Computed values

We ran GW (G0W0@HSE06) on zinc-blende magnesium selenide [#216] (+2.25% biaxial strain in the (111) plane) and found that its theoretical band gap is 4.33 eV. When unstrained MgSe (zinc blende, F-43m) is measured, the band gap is 4.05 eV (300 K).

We ran GGA-PBEsol on Ba3Lu4O9 [#146] (+0.75% uniaxial strain along [1-100]) and found that its lowest optical phonon at the zone centre (negative if imaginary) is 32.24 cm⁻¹, its mean electronic relative permittivity is 4.398 and its long-wavelength refractive index (mean over directions) is 2.097.

We ran r2SCAN+SOC on TaAs (tantalum monoarsenide) [#109] (+1.5% uniaxial strain along [001], other dimensions held) and found that its energy relative to the unstrained cell is 3.054 meV/atom and its uniaxial stress, positive in tension is 3.724 GPa.

We ran PBEsol+D3(BJ) on fluorite-type strontium dichloride [#225] (-0.8% uniaxial strain along [110]) and found that its volume is 26.6 Å³/atom. In experiments on unstrained SrCl2 (Fm-3m), the volume is 28.30 Å³/atom (diffraction).

We ran PET-OMat-S (machine-learned potential) on Cu3Ti [#225] and found that its elastic constant C44 is 88.07 GPa and its Poisson's ratio (Hill average) is 0.375.

We ran rVV10 on WVS3Te [#156] (remark: without LO-TO splitting) and found that its highest zone-center phonon frequency is 399 cm-1.

When In2AlGaS4 [#8] is calculated with r²SCAN (remark: without LO-TO splitting), the highest zone-center phonon frequency is 466 cm-1.

When InGaAl4P6 [#156] (-3% biaxial strain in the (0001) plane) is calculated with GGA-PBEsol, the lowest optical phonon at the zone centre (negative if imaginary) is 42.54 cm⁻¹, the mean electronic relative permittivity is 9.031, the long-wavelength refractive index (mean over directions) is 3.005 and the birefringence (extraordinary less ordinary index) is 0.078.

We ran r²SCAN on MgSnSSe [#12] and found that its volume is 22.9 Å³/atom.

We ran r²SCAN on Mg2GeO4 (magnesium orthogermanate) [#74] (+2% uniaxial strain along [001]) and found that its energy relative to the unstrained cell is 2.378 meV/atom and its uniaxial stress, positive in tension is 3.676 GPa.

When FrKF2 [#166] (-3.6% biaxial strain in the (0001) plane) is calculated with GGA-PBEsol, the energy relative to the unstrained cell is 8.890 meV/atom and the mean in-plane stress, positive in tension is -1.781 GPa.

When tetragonal iron hemiboride (at 8 GPa) is calculated with r²SCAN (remark: without LO-TO splitting), the highest zone-center phonon frequency is 605 cm-1.